Compound; Symmetry; Case; lab value; Theory; Remark; Result
hexagonal NbTaC2; P-6m2; (0001) in-plane biaxial strain of +1.6%, no out-of-plane cell relaxation; -; PET-OMat-S (machine-learned potential); -; "strain energy E_s 10.89 meV/atom; average in-plane stress (σ_xx + σ_yy)/2 (tensile > 0) 7.854 GPa"
alpha-B6O; -; ε_[0001] = -1.5%, uniaxial; -; MACE-MPA-0 (machine-learned potential); -; "strain energy E_s 2.260 meV/atom; uniaxial stress (+ tensile, − compressive) -6.639 GPa"
trigonal W2SSeTe2; P3m1; (0001) in-plane biaxial strain of +3%, no out-of-plane cell relaxation; -; GLLB-SC; doubtful: the gap is so narrow that the bands may be inverted; electron effective mass m* 0.53 m_e
trigonal MoWSe3Te; P3m1; ε_[1-100] = -2.25%, uniaxial; -; PBE+D3(BJ); -; mean strain normal to the load axis 0.406 %
high-temperature clinoenstatite (MgSiO3); C2/c; ε_[100] = +1%, uniaxial; unstrained MgSiO3 (Pbca): volume = 10.42 Å³/atom (diffraction); rigid-ion Morse (force field); -; volume 11 Å³/atom
orthorhombic Hg4STe3; Pmm2; -; -; PBEsol+D3; -; volume 31 Å³/atom
monoclinic GeSi5N8; Pm; -; -; GFN1-xTB (tight binding); -; electron effective mass m* 0.88 m_e
tetragonal Fe3Pt; P4/mmm; -; -; PBEsol; without LO-TO splitting; maximum zone-center phonon frequency (no LO-TO splitting) 278 cm^-1
rhombohedral Mo6SbS8; R-3; +1.5% biaxial strain parallel to (0001); -; r2SCAN; -; volume 19 Å³/atom
orthorhombic Zn2MgTe3; Imm2; -; -; PBE; doubtful: it includes the strain energy of another functional's geometry; enthalpy of formation -0.6 eV per atom
AsNbO4; Pna21; +2.4% uniaxial strain along [001], other dimensions held; -; PBEsol; -; "harmonic average of the effective mass of holes over crystal directions 4.055 m_e; strain energy E_s 3.392 meV/atom; uniaxial stress (+ tensile, − compressive) 3.571 GPa"
SnMoS2Se2; P3m1; +1.5% biaxial strain in the (0001) plane; -; r2SCAN+rVV10; -; strain component in the direction normal to (0001) -0.991 %
Sc2InAlN4; P2/m; -; -; MACE-MPA-0+D3(BJ) (machine-learned potential); -; volume 11 Å³/atom
trigonal InAl2N3; P-3m1; -2% biaxial strain parallel to (0001); -; PBE; -; electron effective mass m* 0.38 m_e
tetragonal TaSbO5; I4mm; at 4.5 GPa; -; SevenNet-0 (machine-learned potential); -; volume 18 Å³/atom
orthorhombic Sc2InN3; Immm; -; -; r2SCAN; -; computed min. direct gap 2.057 eV
tetragonal CdRbSb; P4/nmm; -1.2% biaxial strain parallel to (001); -; PET-OMAD-S+D3(BJ) (machine-learned potential); -; lowest Γ-point phonon frequency excluding acoustic modes (imaginary reported as negative) 40.29 cm^-1
LuLaGeI2; -; sheet, isotropic in-plane strain of +2.4%; -; PBE; doubtful; electron affinity (EA) 4.2 eV
monoclinic HCrO2; Pm; ε_[001] = -1.2%, uniaxial; unstrained HCrO2 (Pmn21): volume = 7.82 Å³/atom (diffraction); PBEsol; -; volume 8 Å³/atom
β-AgLi; Pm-3m; -; -; PBEsol; -; "near-Fermi-level density of states (DOS, window half-width ≈ 0.2 eV) 0.293 states/eV per atom; melting point 646.0 K"
trigonal GaIn3Se4; P3m1; +1% biaxial strain parallel to (11-20); -; HSE06@PBE; -; computed bandgap energy 1.0 eV
BaSrTiRuO6; P4mm; -2.25% biaxial strain in the (110) plane, other dimensions held; -; vdW-DF2; doubtful; net spin moment 0.0 μB/atom
B2 PdCu; Pm-3m; -2% biaxial strain parallel to (001); -; PBEsol; -; "average band velocity magnitude at E_F 3.623 10⁵ m/s; strain energy E_s 2.864 meV/atom; average in-plane stress (σ_xx + σ_yy)/2 (tensile > 0) -1.372 GPa"
tetragonal NbHf3O8; I-42m; -; -; PBE; -; volume 11 Å³/atom
HfZrAs3Se; P4mm; -; -; LDA; -; "c33 251.0 GPa; c44 68.16 GPa"
orthorhombic InY2N3; Immm; -; -; PET-OMAD-S (machine-learned potential); -; "G_VRH 92.32 GPa; E_VRH 232.6 GPa; Poisson's ratio (Voigt–Reuss–Hill average) 0.260; speed of sound (longitudinal, polycrystalline) 6.499 km s⁻¹; polycrystalline transverse sound velocity 3.702 km s⁻¹; Debye temperature from elastic wave velocities 511.4 K"
hexagonal-diamond Ge; P6_3/mmc; -; "Ge (Fd-3m): microindentation hardness = 800 kgf/mm², or 7.85 GPa (single crystal), transverse speed of sound = 3.26 km/s, Debye temperature = 374 K; Ge (cubic, Fd-3m): longitudinal speed of sound = 5.295 km/s (0 K); Ge (diamond cubic, Fd-3m): Poisson's ratio = 0.278 (125 to 375 K)"; GFN1-xTB (tight binding); -; "c44 26.74 GPa; Poisson's ratio (Voigt–Reuss–Hill average) 0.307; Vickers hardness H_V from an empirical formula 4.678 GPa; speed of sound (longitudinal, polycrystalline) 4.738 km s⁻¹; polycrystalline transverse sound velocity 2.501 km s⁻¹; Debye temperature from elastic wave velocities 287.2 K"
Cr3Si-type Ta3Si; -; ε_[110] = -3%, uniaxial; -; PET-OMat-S (machine-learned potential); -; volume 17 Å³/atom
monoclinic NbTa2Ge3Si3; C2; ε_[100] = +0.5%, uniaxial; -; PET-OMat-S (machine-learned potential); -; "strain energy E_s 0.314 meV/atom; uniaxial stress (+ tensile, − compressive) 1.280 GPa"
orthorhombic MoZrSiGe; Pmmm; at 3 GPa; -; rev-vdW-DF2; -; volume 17 Å³/atom
tetragonal VTaSe5; I4mm; -; -; PBE; doubtful; largest on-site spin moment 0.455 Bohr magnetons
rhombohedral Al2GaInO6; R3; +1.5% biaxial strain parallel to (0001); -; SevenNet-0 (machine-learned potential); -; volume 10 Å³/atom